* KFeC3N3 (space group Fm-3m, #225): r²SCAN+rVV10 enthalpy of formation -0.17 eV per atom
* AcKTe2 (space group Fm-3m, #225): r²SCAN+rVV10 enthalpy of formation -1.60 eV per atom
* GaInRb2H4 (space group Amm2, #38): r2SCAN enthalpy of formation -0.27 eV per atom
* Mg10O10S (space group P2, #3): r²SCAN+rVV10 enthalpy of formation -2.85 eV per atom
* Ir2InBiS6 (space group R3, #146), without spin polarization: r2SCAN enthalpy of formation -0.47 eV per atom
* AuBaTeF (space group P-6m2, #187): r²SCAN+rVV10 enthalpy of formation -2.04 eV per atom
* Ba2HfZrO6 (space group Fm-3m): HSE06 enthalpy of formation -3.44 eV per atom
* Fe2BeO4 (space group Fd-3m, #227): r2SCAN enthalpy of formation -1.87 eV per atom
* CuCo2S4 (space group Fd-3m): r²SCAN+rVV10 enthalpy of formation -0.54 eV per atom
* Mn3Na2Cl8 (space group R-3m, #166): r²SCAN+rVV10 enthalpy of formation -1.81 eV per atom
* α-ZrH2P2O6 (space group P-3, #147): r2SCAN enthalpy of formation -2.31 eV per atom
* Bi9Rh4Y13Te4 (space group R3, #146): r2SCAN enthalpy of formation -1.15 eV per atom
* RuLaPH (space group P4/nmm, #129): r2SCAN enthalpy of formation -1.09 eV per atom
* Pu3Ru2Pb (space group P4/mmm): PBE enthalpy of formation -0.16 eV per atom
* SnAgLu (space group P-62m, #189): PBE enthalpy of formation -0.49 eV per atom
* MoKO3 (space group Pm-3m, #221): r2SCAN enthalpy of formation -2.23 eV per atom
* MnAg2TeO6 (space group P-31c, #163): r2SCAN enthalpy of formation -1.11 eV per atom
* FeOCl (space group Pca21): r²SCAN+U enthalpy of formation -1.33 eV per atom [experiment: FeOCl (Pmmn): formation enthalpy -411 kJ/mol (powder, 298.15 K, HCl solution calorimetry)]
* InZnTe2Br (space group I-42d, #122): r²SCAN+rVV10 enthalpy of formation -0.64 eV per atom
* AlMn6YO9 (space group Cm, #8): r²SCAN+U enthalpy of formation -2.44 eV per atom
* Li4GeS4 (space group I-42m): r2SCAN enthalpy of formation -1.14 eV per atom
* GaRu3Pa2 (space group R-3m, #166): r2SCAN enthalpy of formation -0.55 eV per atom
* AsI3 (space group R-3, #148): r²SCAN+rVV10 enthalpy of formation -0.20 eV per atom [experiment: formation enthalpy -58.2 kJ/mol (D0_5, trigonal, 298 K)]
* Ni2Sr7O12 (space group R32, #155): r²SCAN+U enthalpy of formation -2.25 eV per atom